Simulation summary

* wurtzite InSb (space group P63mc), +1% biaxial strain in the (11-20) plane: PET-OMat-S (machine-learned potential) energy relative to the unstrained cell 1.680 meV/atom, mean in-plane stress, positive in tension 0.717 GPa
* YGa2AlN4 (space group Pm): DFT-LDA shortest distance from Y to its first shell of neighbours 2.119 Å, longest distance from Y to its first shell of neighbours 2.273 Å
* CdSnO3 (space group Pca21): MACE-MPA-0 (machine-learned potential) formation energy -1.49 eV/atom
* RbNbO3 (space group P4mm): HSE theoretical band gap 2.91 eV
* cubic double perovskite Pb2MgWO6, constrained to the Ba2MgWO6 lattice: HSE theoretical band gap 3.66 eV
* TaAl12 (space group Im-3): GGA-PBEsol volume 17.0 Å³/atom
* NiCuSn3 (space group P3m1): r²SCAN density of states within about 0.2 eV of the Fermi level 0.464 states/eV per atom
* LiCaAgAl (space group F-43m), at 10 gigapascals: PET-OMAD-S (machine-learned potential) volume 16.5 Å³/atom
* Sc2YN3 (space group P-3m1), (0001) biaxial strain, ε = +1%: GGA-PBEsol volume 12.4 Å³/atom
* buetschliite (K2CaC2O6), uniaxial strain ∥ [1-100]: +1.5%: GLLB-SC electron effective mass 1.65 m_e
* ordered Mg0.5Hg0.5F2 (space group Cmmm), (100) biaxial strain, ε = -0.8%: DFT-LDA theoretical band gap 2.15 eV
* BGaAlP3 (space group Imm2): GGA-PBE density 3.159 g/cm³, mean distance to the nearest neighbour 2.214 Å, lattice constant a 3.617 Å, lattice constant b 3.634 Å, lattice constant c 16.03 Å, mean distance from the B site to its 4 nearest neighbours 2.106 Å
* SrZn3O4 (space group R-3m): GGA-PBEsol hole mass (harmonic mean over directions) 0.985 m_e
* InVP2Br2 (space group P-6m2): revPBE (remark: doubtful: it includes the strain energy of another functional's geometry) formation energy -0.27 eV/atom
* KCoF3 (space group P4/mmm), uniaxial strain ∥ [100]: -3%: GGA-PBEsol lattice constant c 4.087 Å, density 3.993 g/cm³, mean distance to the nearest neighbour 2.154 Å, shortest distance from K to its first shell of neighbours 2.810 Å, longest distance from K to its first shell of neighbours 2.881 Å, mean transverse strain 1.055 % [experiment: unstrained KCoF3 (perovskite, Pm-3m): density 3.82 g/cm³]
* Ga2AlN3 (space group I-4m2): HSE06@PBE theoretical band gap 3.77 eV [experiment: Ga2AlN3 (alloy, P63mc): band gap 4.09 eV (film, photoluminescence peak)]